First-principles data

Calculations on Sn2Pb3Si3 [Pm] with GGA-PBE yield a density of 6.046 g/cm³, a mean distance to the nearest neighbour of 2.610 Å, a lattice constant a of 7.828 Å, a lattice constant b of 4.475 Å, a lattice constant c of 7.866 Å and a β of the conventional cell of 109.9 °. Calculations on a two-dimensional structure of InSb₃Te₆ with GGA-PBEsol yield a lattice constant a of 4.243 Å, a lattice constant b of 7.288 Å and a height between the outermost atoms of 7.303 Å. With HSE06@PBE, we obtain for a GaAl₄As₅(100) slab [Imm2, no. 44] (6.1 Å thick) a calculated band gap of 0.92 eV. With MS2, we obtain for a sheet of ZnBr2 a calculated band gap of 3.92 eV. Calculations on the (11-20) surface of ferroelectric LiTaO3 [R3c] (5.2 Å film) with GGA-PBE yield an ionization potential of 6.31 eV. With LAK, we obtain for a two-dimensional structure of SnSSe [Cm, no. 8] (layer count 2) (remark: doubtful) an electron affinity of 4.98 eV. With GGA-PBE, we obtain for 4H-Ge [P63/mmc] a lattice constant a of 4.073 Å and a lattice constant c of 13.35 Å. Measurements on Ge (P63/mmc) find a = 3.99, c = 13.107 Å (4-layer polytype, powder X-ray diffraction refinement). Calculations on PbP6 [P-1] with rev-vdW-DF2 yield a density of states within about 0.4 eV of the Fermi level of 0.326 states/eV per atom. Calculations on Liᵢ[0] in Y₂ScAlO₆ [P6̄m2, no. 187] (cell size N_atoms = 30) with GGA-PBEsol yield a largest spin moment on one atom of 0.179 μB. Calculations on KCdCl3 [Pm-3m] with revPBE+D3(BJ) yield a volume of 28.6 Å³ per atom. With HSE, we obtain for InGa₂As₃ [Cm, no. 8] (+0.8% biaxial strain in the (101̄0) plane ({211} of the parent cubic lattice)) (remark: doubtful: the step to a band edge, which was taken from another method's bands, may not hold here) a calculated widest gap near the Fermi level of 0.485 eV and a calculated gap between filled and empty levels of 0.485 eV. With GGA-PBE, we obtain for a sheet of SnS2 an electron affinity of 5.23 eV.